1. L10 MnPd [P4/mmm]: HISS (remark: not the ground state; without LO-TO splitting) highest phonon wavenumber at q = 0 (without LO–TO splitting) 201 cm-1
2. orthorhombic PtSbSe [Pmn2₁]: PBEsol (remark: without LO-TO splitting) highest phonon wavenumber at q = 0 (without LO–TO splitting) 210 cm-1
3. cubic ZrNbV₄ [F4̄3m], +0.5% uniaxial strain parallel to [111]: PET-OMAD-S (machine-learned potential) (remark: without LO-TO splitting) highest phonon wavenumber at q = 0 (without LO–TO splitting) 319 cm-1
4. Co3MgC [Pm-3m], on the lattice of Co3ZnC: MACE-MPA-0 (machine-learned potential) (remark: without LO-TO splitting) highest phonon wavenumber at q = 0 (without LO–TO splitting) 502 cm-1
5. hexagonal YHBr₂ [P6₃/mmc], biaxially strained by +1.2% in the (0001) plane: r²SCAN+D3(BJ) (remark: without LO-TO splitting) highest phonon wavenumber at q = 0 (without LO–TO splitting) 1071 cm-1
6. trigonal Hf₂TiTe₆ [P3̄m1], biaxially strained by +2% in the (0001) plane: r²SCAN+D3(BJ) (remark: without LO-TO splitting) highest phonon wavenumber at q = 0 (without LO–TO splitting) 239 cm-1
7. orthorhombic V₃B₄ [Immm], constrained to the Mo₃B₄ lattice: r²SCAN (remark: without LO-TO splitting) highest phonon wavenumber at q = 0 (without LO–TO splitting) 726 cm-1
8. orthorhombic SO₂ [P2₁2₁2₁], +3% [001]/[010] shear strain: rVV10 (remark: without LO-TO splitting) highest phonon wavenumber at q = 0 (without LO–TO splitting) 1237 cm-1; vs lab value: unstrained SO2 (Aea2): highest zone-centre phonon = 1322 cm⁻¹ (infrared absorption)
9. Rb3LuBrCl5 [P1]: PBEsol (remark: without LO-TO splitting) highest phonon wavenumber at q = 0 (without LO–TO splitting) 264 cm-1
10. monoclinic GeSnO₄ [P2₁/c]: PBEsol (remark: without LO-TO splitting) highest phonon wavenumber at q = 0 (without LO–TO splitting) 769 cm-1
11. trigonal Sn₃S₂Se₄ [P3̄m1]: PET-OMAD-S+D3(BJ) (machine-learned potential) (remark: doubtful: it relaxed to a cell whose proportions differ from the given one's by over 8%; without LO-TO splitting) highest phonon wavenumber at q = 0 (without LO–TO splitting) 315 cm-1
12. rhombohedral Rb₂InBiI₆ [R3], at 1 gigapascals: MACE-MPA-0+D3(BJ) (machine-learned potential) (remark: doubtful: it relaxed to a cell whose proportions differ from the given one's by over 8%; without LO-TO splitting) highest phonon wavenumber at q = 0 (without LO–TO splitting) 120 cm-1
13. trigonal Ga₆PSb₅ [P3m1]: PET-MAD-S 1.6 (machine-learned potential) (remark: without LO-TO splitting) highest phonon wavenumber at q = 0 (without LO–TO splitting) 341 cm-1
14. trigonal InAl₃P₃Sb [P3m1]: HSE06 (remark: without LO-TO splitting) highest phonon wavenumber at q = 0 (without LO–TO splitting) 455 cm-1
15. CTe2 [Ibam]: r²SCAN+D3(BJ) (remark: without LO-TO splitting) highest phonon wavenumber at q = 0 (without LO–TO splitting) 1077 cm-1
16. monoclinic Li₂LaLuTe₄ [P2/m]: PBEsol (remark: without LO-TO splitting) highest phonon wavenumber at q = 0 (without LO–TO splitting) 230 cm-1
17. rhombohedral BaSrTe₂ [R3̄m], +3% uniaxial deformation along [112̄0], cell otherwise fixed: SG4 (remark: without LO-TO splitting) highest phonon wavenumber at q = 0 (without LO–TO splitting) 129 cm-1
18. NbMo2Si6 [C222], -1% biaxial strain in the (001) plane: PBEsol (remark: without LO-TO splitting) highest phonon wavenumber at q = 0 (without LO–TO splitting) 425 cm-1
19. cubic TiRh₂In [Fm3̄m], constrained to the MgRh₂In lattice: PBEsol (remark: without LO-TO splitting) highest phonon wavenumber at q = 0 (without LO–TO splitting) 202 cm-1
20. tetragonal InAl₄Sb₅ [I4̄m2]: r²SCAN (remark: without LO-TO splitting) highest phonon wavenumber at q = 0 (without LO–TO splitting) 335 cm-1
21. trigonal RaBi₂O₆ [P3̄1m]: PBEsol (remark: without LO-TO splitting) highest phonon wavenumber at q = 0 (without LO–TO splitting) 553 cm-1
22. delafossite LaCuO2 [R-3m], +2.4% biaxial strain in the (0001) plane, other dimensions held: r²SCAN (remark: without LO-TO splitting) highest phonon wavenumber at q = 0 (without LO–TO splitting) 627 cm-1; vs lab value: unstrained LaCuO2 (3-layer polytype, R-3m): highest zone-centre phonon = 652 cm⁻¹ (powder, Raman)
23. trigonal In₃AlP₂As₂ [P3m1], -4.5% uniaxial deformation along [11̄00], cell otherwise fixed: GFN1-xTB (tight binding) (remark: without LO-TO splitting) highest phonon wavenumber at q = 0 (without LO–TO splitting) 408 cm-1
24. TaTiNb4Si4 [P4/m], +0.5% biaxial strain in the (001) plane: PBEsol (remark: without LO-TO splitting) highest phonon wavenumber at q = 0 (without LO–TO splitting) 475 cm-1
25. rhombohedral CdZn₄S₂Te₃ [R3m], (101̄0) plane strained biaxially by +1.6%, remaining dimensions unchanged: PBEsol (remark: without LO-TO splitting) highest phonon wavenumber at q = 0 (without LO–TO splitting) 306 cm-1
26. monoclinic MgSn₂HgTe₄ [P2/m]: PBEsol (remark: without LO-TO splitting) highest phonon wavenumber at q = 0 (without LO–TO splitting) 191 cm-1
27. rhombohedral Ti₃Te₂Se [R32]: HISS (remark: without LO-TO splitting) highest phonon wavenumber at q = 0 (without LO–TO splitting) 304 cm-1
28. rhombohedral FrPtF₆ [R3̄m], biaxially strained by +2% in the (0001) plane: PET-MAD-S 1.6 (machine-learned potential) (remark: doubtful: it relaxed to a cell whose proportions differ from the given one's by over 8%; without LO-TO splitting) highest phonon wavenumber at q = 0 (without LO–TO splitting) 626 cm-1
29. Ca2ThS4 [Cmmm]: r²SCAN+D3(BJ)-ATM (remark: without LO-TO splitting) highest phonon wavenumber at q = 0 (without LO–TO splitting) 288 cm-1
30. monoclinic Pb₅SnTe₆ [C2/m], biaxially strained by +0.75% in the (100) plane: r²SCAN (remark: without LO-TO splitting) highest phonon wavenumber at q = 0 (without LO–TO splitting) 106 cm-1
31. Y3Ru2Au [P4/mmm], +3% uniaxial strain along [100]: r²SCAN (remark: without LO-TO splitting) highest phonon wavenumber at q = 0 (without LO–TO splitting) 215 cm-1
32. cubic perovskite BaCrO₃: r²SCAN (remark: not the ground state; without LO-TO splitting) highest phonon wavenumber at q = 0 (without LO–TO splitting) 463 cm-1